Computed values

cubic perovskite SrNbO3 [Pm-3m]
functional: DFT-PBE
remark: doubtful: it includes the strain energy of another functional's geometry
formation energy: -2.81 eV/atom

Sn2ZnO3 [P4/nmm]
functional: rev-vdW-DF2
formation energy: -1.35 eV/atom

trigonal ordered Ge₀.₅Si₀.₅C [P3m1]
functional: PET-MAD-S 1.6 (machine-learned potential)
formation energy: 0.02 eV/atom

rhombohedral NiRuSi₂V₂ [R3m]
functional: DFT-PBE
remark: doubtful: it includes the strain energy of another functional's geometry
formation energy: -0.07 eV/atom

hexagonal AsIr₆P₃Sc [P6̄]
functional: DFT-PBEsol
remark: doubtful: it includes the strain energy of another functional's geometry
formation energy: -0.54 eV/atom

tetragonal BrCCuSr₂ [P4/mmm]
functional: PET-OMAD-S (machine-learned potential)
formation energy: -0.52 eV/atom

HfTiO4 [P21]
functional: MACE-MPA-0 (machine-learned potential)
formation energy: -3.38 eV/atom
experiment: HfTiO4 (orthorhombic alpha-PbO2 type, disordered, Pbcn): formation enthalpy -3.513 eV/atom (powder, 298 K, oxide-melt solution calorimetry with tabulated oxide enthalpies)

W2MoO9 [P4/mmm]
functional: MS2
remark: doubtful: it includes the strain energy of another functional's geometry
formation energy: -2.06 eV/atom

wurtzite cadmium selenide
functional: DFT-r2SCAN
formation energy: -0.75 eV/atom
experiment: formation enthalpy -136.1 kJ/mol (298 K)

monoclinic N₃NbTa₅ [Cm]
functional: DFT-r2SCAN
formation energy: -1.04 eV/atom

rhombohedral As₃Fe₂P₂Rh₈ [R3̄m]
functional: DFT-PBE
formation energy: -0.44 eV/atom

orthorhombic GaIn₂Sb₃ [Imm2]
functional: DFT-r2SCAN
remark: doubtful: it includes the strain energy of another functional's geometry
formation energy: -0.22 eV/atom